Computed values

* O₈Pt₃ (space group R-3): MACE-MPA-0 (machine-learned potential) C44 86.86 GPa, ν_VRH 0.209, vL (polycrystal) 4.364 km/s, aggregate shear-wave velocity VS 2.646 km/s, Debye temperature (elastic) 389.9 K
* Ga₂InPt₂Sc (space group P-3m1): PET-MAD-S 1.6 (machine-learned potential) C44 18.07 GPa, ν_VRH 0.381, vL (polycrystal) 3.682 km/s, aggregate shear-wave velocity VS 1.613 km/s, Debye temperature (elastic) 209.8 K
* Ba₂Cl₂CuO₂ (space group I4/mmm): MACE-MPA-0 (machine-learned potential) C44 17.55 GPa, ν_VRH 0.243, vL (polycrystal) 3.710 km/s, aggregate shear-wave velocity VS 2.162 km/s, Debye temperature (elastic) 256.1 K
* SiAs (space group R3m), on the lattice of SiP: DFT (LDA) C44 24.67 GPa, ν_VRH 0.245
* GaN₅Sc₄ (space group I-4m2), on the lattice of In4GaN5: PET-OMAD-S+D3(BJ) (machine-learned potential) C44 66.68 GPa, ν_VRH 0.297, vL (polycrystal) 7.027 km/s, aggregate shear-wave velocity VS 3.776 km/s, Debye temperature (elastic) 516.5 K
* AgIr₂LiO₆ (space group R3): MACE-MPA-0 (machine-learned potential) C44 72.96 GPa, ν_VRH 0.348, vL (polycrystal) 5.072 km/s, aggregate shear-wave velocity VS 2.446 km/s, Debye temperature (elastic) 368.4 K
* AgCo₂Zr₂ (space group P4/mbm): PET-OMat-S (machine-learned potential) C44 48.44 GPa, ν_VRH 0.345, vL (polycrystal) 4.777 km/s, aggregate shear-wave velocity VS 2.326 km/s, Debye temperature (elastic) 305.8 K
* CdMg₂S₂Se (space group R3m): PET-OMAD-S (machine-learned potential) C44 14.43 GPa, ν_VRH 0.364, vL (polycrystal) 4.646 km/s, aggregate shear-wave velocity VS 2.149 km/s, Debye temperature (elastic) 248.5 K
* Ga₂In₅Sb₇ (space group R3m): DFT-r2SCAN C44 21.23 GPa, ν_VRH 0.279, HV (empirical estimate) 3.539 GPa, vL (polycrystal) 3.709 km/s, aggregate shear-wave velocity VS 2.054 km/s, Debye temperature (elastic) 211.5 K
* Li3Sn (space group Fm-3m): DFT (LDA) C44 41.00 GPa, ν_VRH 0.226, vL (polycrystal) 4.273 km/s, aggregate shear-wave velocity VS 2.544 km/s, Debye temperature (elastic) 329.6 K
* AsC₂PbV₄ (space group P-6m2): PET-OMat-S (machine-learned potential) C44 79.75 GPa, ν_VRH 0.250, vL (polycrystal) 5.713 km/s, aggregate shear-wave velocity VS 3.298 km/s, Debye temperature (elastic) 461.6 K
* Ag₂Cu₂S₄Ti (space group I-42m): PET-OMat-S (machine-learned potential) C44 20.81 GPa, ν_VRH 0.319, vL (polycrystal) 4.404 km/s, aggregate shear-wave velocity VS 2.270 km/s, Debye temperature (elastic) 278.0 K
* CCl₆SeSr₆ (space group P4/mmm): SevenNet-0 (machine-learned potential) C44 10.29 GPa, ν_VRH 0.292, vL (polycrystal) 4.333 km/s, aggregate shear-wave velocity VS 2.350 km/s, Debye temperature (elastic) 250.8 K
* N₅Sc₄Zr (space group I4/m): PET-OMAD-S (machine-learned potential) C44 165.7 GPa, ν_VRH 0.170, vL (polycrystal) 9.226 km/s, aggregate shear-wave velocity VS 5.816 km/s, Debye temperature (elastic) 850.6 K
* Sc5Ag4Cd (space group P4/mmm): DFT-PBEsol C44 51.71 GPa, ν_VRH 0.325, vL (polycrystal) 4.553 km/s, aggregate shear-wave velocity VS 2.318 km/s, Debye temperature (elastic) 286.2 K
* GeHfIrMn (space group F-43m): HISS C44 138.7 GPa, ν_VRH 0.266, vL (polycrystal) 5.287 km/s, aggregate shear-wave velocity VS 2.987 km/s, Debye temperature (elastic) 405.4 K
* F₆MoV (space group R-3): PET-OMat-S (machine-learned potential) C44 34.71 GPa, ν_VRH 0.020, vL (polycrystal) 3.330 km/s, aggregate shear-wave velocity VS 2.331 km/s, Debye temperature (elastic) 307.8 K
* In₄LaRhSi₂ (space group P4/mmm): PET-MAD-S 1.6 (machine-learned potential) C44 32.76 GPa, ν_VRH 0.347, vL (polycrystal) 4.099 km/s, aggregate shear-wave velocity VS 1.985 km/s, Debye temperature (elastic) 237.4 K
* Rb₃SbSeTe₃ (space group R3m): DFT-r2SCAN C44 5.30 GPa
* Fe₂Ga₂Ir₂TiZr (space group P-4m2): MACE-MPA-0 (machine-learned potential) C44 102.9 GPa, ν_VRH 0.326, vL (polycrystal) 4.917 km/s, aggregate shear-wave velocity VS 2.497 km/s, Debye temperature (elastic) 341.8 K
* Al₂LaPt₄ (space group I4/mmm): MACE-MPA-0 (machine-learned potential) C44 23.06 GPa, ν_VRH 0.404, vL (polycrystal) 3.685 km/s, aggregate shear-wave velocity VS 1.478 km/s, Debye temperature (elastic) 190.8 K
* K₂O₂Sr (space group P-3m1): MACE-MPA-0 (machine-learned potential) C44 4.60 GPa, ν_VRH 0.221
* LaOsSbO6 (space group P312): DFT-PBEsol C44 57.97 GPa, max. atomic spin moment ms 1.509 μB, ν_VRH 0.337, vL (polycrystal) 5.329 km/s, aggregate shear-wave velocity VS 2.644 km/s, Debye temperature (elastic) 366.9 K
* HgSe (space group P63mc), on the lattice of HgS: Stillinger-Weber (force field) C44 17.20 GPa, ν_VRH 0.379, vL (polycrystal) 3.250 km/s, aggregate shear-wave velocity VS 1.434 km/s, Debye temperature (elastic) 164.5 K [observed: unstrained HgSe (F-43m): Poisson's ratio 0.361 (isotropic average of measured elastic constants), Debye temperature 151 K (from elastic constants, 10 MHz pulse-echo elastic constants)]